{"compound": "Hf3V5Zn2", "space_group": "Amm2", "method": "PET-OMat-S (machine-learned potential)", "formation energy [eV/atom]": 0.07}
{"compound": "InSnSbTe4", "system": "2D form", "method": "HSEsol", "computed smallest direct gap [eV]": 0.996}
{"compound": "Mg4SSeTe2", "space_group": "P-4m2", "method": "SevenNet-l3i5 (machine-learned potential)", "elastic constant C44 [GPa]": 20.54, "Poisson's ratio (Hill average)": 0.320, "longitudinal speed of sound in a polycrystal [km/s]": 4.213, "transverse speed of sound in a polycrystal [km/s]": 2.168, "elastic Debye temperature [K]": 234.2}
{"compound": "VCo4Ga3", "space_group": "I4/mmm", "method": "DFT-PBEsol", "magnetic moment [μB/atom]": 0.28}
{"compound": "Pt2TiS2Se4", "space_group": "Cm", "method": "HSE06+D3", "shortest distance from S to its first shell of neighbours [Å]": 2.314, "longest distance from S to its first shell of neighbours [Å]": 2.463}
{"compound": "Ni2In", "space_group": "Cmcm", "system": "+1.5% uniaxial strain along [100]", "lab value": "unstrained Ni2In (P63/mmc): volume = 12.97 Å³/atom (diffraction)", "method": "DFT (r2SCAN)", "volume [Å³/atom]": 13.6}
{"compound": "CoSn2Si2", "space_group": "C2/m", "method": "DFT-PBEsol", "density of states within about 0.2 eV of the Fermi level [states/eV per atom]": 0.466}
{"compound": "Ru2CrY2", "space_group": "Immm", "method": "r²SCAN+rVV10", "formation energy [eV/atom]": -0.13}
{"compound": "TiBaO3", "space_group": "Pm-3m", "system": "in the unit cell of BaTaO3", "lab value": "unstrained TiBaO3 (cubic perovskite, Pm-3m): bulk modulus = 200 GPa", "method": "WC", "bulk modulus [GPa]": 136}
{"compound": "CoTi2", "space_group": "I4/mmm", "method": "DFT-PBEsol", "density of states within about 0.2 eV of the Fermi level [states/eV per atom]": 0.884, "mean Fermi velocity [10⁵ m/s]": 2.743, "spin polarisation near the Fermi level [%]": 5.40, "largest spin moment on one atom [μB]": 0.289}
{"compound": "Ni2Co5Cu", "space_group": "Cmmm", "system": "on the lattice of Pt2Co5Cu", "method": "DFT (r2SCAN)", "density of states within about 0.2 eV of the Fermi level [states/eV per atom]": 0.957, "spin polarisation near the Fermi level [%]": -71.17, "largest spin moment on one atom [μB]": 2.078, "orbital moment of the most magnetic element [μB]": 0.090}
{"compound": "CuAu7", "space_group": "Cmmm", "method": "DFT-PBEsol", "density [g/cm³]": 18.30, "mean distance to the nearest neighbour [Å]": 2.720, "lattice constant a [Å]": 7.285, "lattice constant b [Å]": 12.31, "lattice constant c [Å]": 2.917, "mean distance from the Au site to its 12 nearest neighbours [Å]": 2.879}
{"compound": "VHfMo2N4", "space_group": "R3m", "method": "DFT (r2SCAN)", "magnetic moment [μB/atom]": 0.11}
{"compound": "BiAgRbCs", "space_group": "P21/m", "method": "hybrid DFT (HSE06)", "mean distance from the Bi site to its 2 nearest neighbours [Å]": 2.791}
{"compound": "MgGeIn2O5", "space_group": "P3m1", "method": "rev-vdW-DF2", "median energy of the optical transitions [eV]": 5.319}
{"compound": "Fe2TiSr3O9", "space_group": "P4/mmm", "system": "uniaxial strain ε = +1.6% along [110]", "method": "TASK", "magnetic moment [μB/atom]": 0.53}
{"compound": "HfK2Cs2S4", "space_group": "C222", "method": "r²SCANh", "computed smallest direct gap [eV]": 3.708}
{"compound": "ZrMgF6", "space_group": "P4/mmm", "system": "under biaxial strain of +2.4% in the (001) plane, other dimensions fixed", "method": "PBE0", "computed band gap [eV]": 2.60}
{"compound": "CaIrO3-type MgGeO3", "system": "under 2 GPa", "method": "DFT (r2SCAN)", "hole mass (harmonic mean over directions) [m_e]": 1.666}
{"compound": "rock-salt CaS", "space_group": "Fm-3m", "lab value": "volume = 23.03 Å³/atom (diffraction)", "method": "AM05", "volume [Å³/atom]": 22.6}
{"compound": "AuSr2AsO6", "space_group": "C2/m", "system": "biaxially strained by -1.5% in the (010) plane", "method": "DFT (r2SCAN)", "volume [Å³/atom]": 13.0}
{"compound": "ordered Ba0.5Sr0.5AgTeF", "space_group": "P4mm", "method": "DFT-PBEsol", "electron effective mass [m_e]": 0.22}
{"compound": "GePBr", "space_group": "P63mc", "system": "under 3 GPa", "method": "HSEsol", "computed band gap [eV]": 0.42}
{"compound": "Pu2C3-type Y2C3", "system": "under 4 GPa", "method": "DFT (r2SCAN)", "volume [Å³/atom]": 13.6}
{"compound": "Ir3Ge4", "space_group": "R-3m", "method": "optPBE-vdW", "volume [Å³/atom]": 17.4}
{"compound": "Cu4AgCo3", "space_group": "Cm", "system": "+2.25% shear deformation between [100] and [010]", "method": "DFT-PBEsol", "computed band gap [eV]": 0.00}
{"compound": "Sn2Ag3Cu3Sb2", "space_group": "Pm", "method": "DFT (LDA)", "computed band gap [eV]": 0.00}
{"compound": "Mn6C", "space_group": "P-31m", "method": "hybrid DFT (HSE06)", "elastic constant C44 [GPa]": 190.3, "Poisson's ratio (Hill average)": 0.273, "longitudinal speed of sound in a polycrystal [km/s]": 8.285, "transverse speed of sound in a polycrystal [km/s]": 4.628, "elastic Debye temperature [K]": 723.1}
{"compound": "Ni4PdPt2", "space_group": "C2/m", "system": "ISPIN = 1", "method": "DFT (r2SCAN)", "remark": "doubtful: it includes the strain energy of another functional's geometry", "energy relative to the ferromagnetic start [meV per Ni atom]": 144.9}
{"compound": "AuCs5As2", "space_group": "R-3m", "method": "hybrid DFT (HSE06)", "electron effective mass [m_e]": 0.23}
{"compound": "NiNb2", "space_group": "Fmmm", "system": "in the unit cell of Nb2Pd", "method": "hybrid DFT (HSE06)", "bulk modulus [GPa]": 133}
{"compound": "ordered HgSi0.25Ge0.75", "space_group": "R3m", "method": "DFT (r2SCAN)", "formation energy [eV/atom]": 0.31}